wurtzite GaP (space group P63mc), Bi substituting for Ga, 6.25% Bi; LDA; computed widest gap near the Fermi level: 0.567 eV; computed gap between filled and empty levels: 0.567 eV [experimental value: GaP (wurtzite, P63mc): band gap 2.13 eV (nanostructure, 4 K)]
Ga₃Al₄P₆As (space group R3m); r²SCAN+rVV10; computed widest gap near the Fermi level: 1.399 eV; computed gap between filled and empty levels: 1.399 eV
CsHPtF₆ (space group C2), point defect v(F)⁰ (site 3 of 3), simulation box of 36 atoms; GGA-PBEsol; computed widest gap near the Fermi level: 2.107 eV; computed gap between filled and empty levels: 0.020 eV
wurtzite ZnS (space group P63mc), Zr substituting for Zn, 1 in 18; GGA-PBEsol (remark: doubtful: the moment doesn't fit the electron count, so bands are partly filled on this k-mesh); computed widest gap near the Fermi level: 2.213 eV; computed gap between filled and empty levels: 0.000 eV [experimental value: undoped ZnS (2H, P63mc): band gap 3.91 eV (2 K, gap at Gamma)]
Cd3HgTe4 (space group Amm2), As substituting for Te (next to 4 Cd), 1 in 16; HSE (remark: doubtful: the run may have ended in a false, metastable or unconverged electronic or spin state); computed widest gap near the Fermi level: 0.919 eV; computed gap between filled and empty levels: 0.000 eV [experimental value: Cd0.75Hg0.25Te (alloy, F-43m): optical gap 1.03 eV (film, electrodeposited, annealed at 300 C, optical absorption)]
chalcopyrite silver aluminium telluride, Bi dopant on an Al site, 1 in 8; HISS; computed widest gap near the Fermi level: 2.035 eV; computed gap between filled and empty levels: 2.035 eV [experimental value: undoped AgAlTe2 (chalcopyrite, I-42d): band gap 2.35 eV]
ordered Mg₀.₅Hg₀.₅O (space group R3̄m), point defect Bi(Hg), site fraction 1/13; B3LYP; computed widest gap near the Fermi level: 1.256 eV; computed gap between filled and empty levels: 1.132 eV; net spin moment of the cell: 1 μB; largest spin moment on one atom: 0.100 μB
Cd5Hg2ZnS8 (space group P1), neutral Hg-on-Cd antisite (site 3 of 5), 32-atom cell; GW (G₀W₀@r²SCAN); computed widest gap near the Fermi level: 1.320 eV; computed gap between filled and empty levels: 1.320 eV
Ba₂OsH₆ (space group Fm3̄m), point defect v(Ba)⁰, simulation box of 36 atoms; TASK; computed widest gap near the Fermi level: 2.825 eV; computed gap between filled and empty levels: 0.000 eV
ordered GaSe₀.₇₅S₀.₂₅ (space group Pmn2₁), point defect v(Ga)⁰ (site 1 of 4), simulation box of 32 atoms; r²SCAN+rVV10; computed widest gap near the Fermi level: 1.304 eV; computed gap between filled and empty levels: 0.000 eV
In₂Ga₂S₃Se (space group R3m); LDA; computed widest gap near the Fermi level: 0.599 eV; computed gap between filled and empty levels: 0.599 eV
Sr₂OTe (space group Cmcm), point defect Sb(Te), site fraction 1/8; rev-vdW-DF2; computed widest gap near the Fermi level: 0.815 eV; computed gap between filled and empty levels: 0.050 eV